DFT results

We ran DFT-PBE on TlAlPAs (Pmm2, orthorhombic) (remark: without LO-TO splitting) and found that its highest phonon wavenumber at q = 0 (without LO–TO splitting) is 390 cm⁻¹.
We ran DFT-r2SCAN on hexagonal-diamond Ge (P6<sub>3</sub>/mmc, hexagonal) (uniaxial strain ∥ [11-20]: +1.6%) (remark: without LO-TO splitting) and found that its highest phonon wavenumber at q = 0 (without LO–TO splitting) is 297 cm⁻¹. Measurements on unstrained Ge (4-layer polytype, P63/mmc) find a highest zone-centre phonon of 299 cm⁻¹ (powder, Raman).
When NbTi3Si2Ge2 (Pm) is calculated with PET-MAD-S 1.6 (machine-learned potential) (remark: without LO-TO splitting), the highest phonon wavenumber at q = 0 (without LO–TO splitting) is 421 cm⁻¹.
When MoSSe (P-6m2, hexagonal) (under uniaxial strain of -2.4% in the [1-100] direction, other dimensions fixed) is calculated with PBE+D3(BJ) (remark: without LO-TO splitting), the highest phonon wavenumber at q = 0 (without LO–TO splitting) is 462 cm⁻¹. As measured, MoSSe (Janus 2H-type monolayer, P3m1) has a highest zone-centre phonon of 441 cm⁻¹ (monolayer, 298 K, Raman).
When ZrNbSi<sub>4</sub> (Amm2, orthorhombic) is calculated with PET-MAD-S 1.6 (machine-learned potential) (remark: without LO-TO splitting), the highest phonon wavenumber at q = 0 (without LO–TO splitting) is 446 cm⁻¹.
We ran DFT (LDA) on GaP (P63/mmc) (remark: without LO-TO splitting) and found that its highest phonon wavenumber at q = 0 (without LO–TO splitting) is 468 cm⁻¹. Experiment gives GaP (zinc blende, F-43m) a highest zone-centre phonon of 367.3 cm⁻¹ (300 K, Raman scattering).
We ran DFT-PBE on Zn2SSe (P-4m2) (+2% biaxial strain in the (001) plane, other dimensions held) (remark: without LO-TO splitting) and found that its highest phonon wavenumber at q = 0 (without LO–TO splitting) is 254 cm⁻¹.
We ran SevenNet-l3i5 (machine-learned potential) on ScAlO<sub>3</sub> (Cm, monoclinic) (remark: without LO-TO splitting) and found that its highest phonon wavenumber at q = 0 (without LO–TO splitting) is 774 cm⁻¹.
We ran bond-order (force field) on wurtzite GaAs (P6<sub>3</sub>mc, hexagonal) (at 0.5 GPa) (remark: without LO-TO splitting) and found that its highest phonon wavenumber at q = 0 (without LO–TO splitting) is 311 cm⁻¹. Experiment gives GaAs (P63mc) a highest zone-centre phonon of 267 cm⁻¹ (nanostructure, Raman scattering at room temperature).
When ordered In<sub>0.125</sub>Ga<sub>0.875</sub>Sb (P3m1, trigonal) is calculated with PET-MAD-S 1.6+D3(BJ) (machine-learned potential) (remark: without LO-TO splitting), the highest phonon wavenumber at q = 0 (without LO–TO splitting) is 228 cm⁻¹.
When Sb2Te3 (R-3m) (+0.75% uniaxial strain along [11-20]) is calculated with PET-OMAD-S+D3(BJ) (machine-learned potential) (remark: without LO-TO splitting), the highest phonon wavenumber at q = 0 (without LO–TO splitting) is 162 cm⁻¹. Experiment gives unstrained Sb2Te3 (R-3m) a highest zone-centre phonon of 166.4 cm⁻¹ (Raman).
When hcp Ag ((0001)-plane biaxial strain: +0.75%) is calculated with SCC-DFTB (tight binding) (remark: without LO-TO splitting), the highest phonon wavenumber at q = 0 (without LO–TO splitting) is 105 cm⁻¹.
We ran DFT-PBEsol on ZnSnPAs (P3m1) (remark: without LO-TO splitting) and found that its highest phonon wavenumber at q = 0 (without LO–TO splitting) is 320 cm⁻¹.
When WMoS<sub>2</sub>Se<sub>2</sub> (P3m1, trigonal) ((0001)-plane biaxial strain: +1%) is calculated with PET-OMat-S+D3(BJ) (machine-learned potential) (remark: without LO-TO splitting), the highest phonon wavenumber at q = 0 (without LO–TO splitting) is 438 cm⁻¹.
We ran DFT-PBE on TlBiTe<sub>2</sub> (R-3m, rhombohedral) (remark: without LO-TO splitting) and found that its highest phonon wavenumber at q = 0 (without LO–TO splitting) is 105 cm⁻¹.
When GaAlAsSb (R3m, rhombohedral) ((0001)-plane biaxial strain: -0.8%) is calculated with MACE-MPA-0 (machine-learned potential) (remark: without LO-TO splitting), the highest phonon wavenumber at q = 0 (without LO–TO splitting) is 314 cm⁻¹.
When wurtzite CdO is calculated with DFT-r2SCAN (remark: without LO-TO splitting), the highest phonon wavenumber at q = 0 (without LO–TO splitting) is 440 cm⁻¹. In the lab, CdO (rocksalt, Fm-3m) shows a highest zone-centre phonon of 262 cm⁻¹ (infrared measurements).
We ran DFT-PBE on zinc-blende CdTe (F-43m) (+1% biaxial strain in the (110) plane, other dimensions held) (remark: without LO-TO splitting) and found that its highest phonon wavenumber at q = 0 (without LO–TO splitting) is 131 cm⁻¹. Experiment gives unstrained CdTe (F-43m) a highest zone-centre phonon of 141 cm⁻¹ (Raman scattering).
We ran GFN1-xTB (tight binding) on InGa4AlP6 (P3m1) (remark: without LO-TO splitting) and found that its highest phonon wavenumber at q = 0 (without LO–TO splitting) is 382 cm⁻¹.
We ran PBE+D3(BJ) on Mo<sub>2</sub>SSe<sub>2</sub>Te (P3m1, trigonal) (applied [11-20]–[0001] shear of +2.25%) (remark: without LO-TO splitting) and found that its highest phonon wavenumber at q = 0 (without LO–TO splitting) is 424 cm⁻¹.
When Sn<sub>4</sub>Si<sub>3</sub>C (P3m1, trigonal) is calculated with SevenNet-l3i5 (machine-learned potential) (remark: without LO-TO splitting), the highest phonon wavenumber at q = 0 (without LO–TO splitting) is 522 cm⁻¹.
When In<sub>6</sub>PAs<sub>5</sub> (P3m1, trigonal) ((0001)-plane biaxial strain: +2.4%) is calculated with PET-OMAD-S (machine-learned potential) (remark: without LO-TO splitting), the highest phonon wavenumber at q = 0 (without LO–TO splitting) is 304 cm⁻¹.
We ran DFT-PBEsol on a 2D sheet of CrOF (remark: without LO-TO splitting) and found that its highest phonon wavenumber at q = 0 (without LO–TO splitting) is 619 cm⁻¹.
When LiPd<sub>2</sub>As (Fm-3m, cubic) is calculated with DFT-r2SCAN (remark: without LO-TO splitting), the highest phonon wavenumber at q = 0 (without LO–TO splitting) is 350 cm⁻¹.
We ran PET-MAD-S 1.6 (machine-learned potential) on HfWGeSiO<sub>8</sub> (P-1, triclinic) (remark: without LO-TO splitting) and found that its highest phonon wavenumber at q = 0 (without LO–TO splitting) is 850 cm⁻¹.
We ran PET-OMat-S (machine-learned potential) on diamond (C) (remark: without LO-TO splitting) and found that its highest phonon wavenumber at q = 0 (without LO–TO splitting) is 1244 cm⁻¹. Measurements on it find a highest zone-centre phonon of 1332 cm⁻¹ (diamond, single crystal, Raman).
We ran MACE-MPA-0 (machine-learned potential) on Ga₂InAlO₆ (R3) (remark: without LO-TO splitting) and found that its highest phonon wavenumber at q = 0 (without LO–TO splitting) is 650 cm⁻¹.
When ordered Si<sub>0.5</sub>Ge<sub>0.25</sub>Sn<sub>0.25</sub> (R3m, rhombohedral) (uniaxial strain ∥ [1-100]: +1.6%) is calculated with DFT-r2SCAN (remark: doubtful: differences from other cells or methods may come from unequal k-meshes, smearings or other settings; without LO-TO splitting), the highest phonon wavenumber at q = 0 (without LO–TO splitting) is 387 cm⁻¹.
When HfTi<sub>2</sub>TaN<sub>4</sub> (P3m1, trigonal) is calculated with PET-OMAD-S (machine-learned potential) (remark: without LO-TO splitting), the highest phonon wavenumber at q = 0 (without LO–TO splitting) is 694 cm⁻¹.
When AlCo (Pm-3m, cubic) (constrained to the SiCo lattice) is calculated with DFT-PBEsol (remark: without LO-TO splitting), the highest phonon wavenumber at q = 0 (without LO–TO splitting) is 388 cm⁻¹.
We ran PET-MAD-S 1.6 (machine-learned potential) on a 2D sheet of InS (remark: without LO-TO splitting) and found that its highest phonon wavenumber at q = 0 (without LO–TO splitting) is 292 cm⁻¹.
We ran SevenNet-l3i5 (machine-learned potential) on LiAgCl2 (R-3m) (+1.6% uniaxial strain along [1-100]) (remark: without LO-TO splitting) and found that its highest phonon wavenumber at q = 0 (without LO–TO splitting) is 251 cm⁻¹.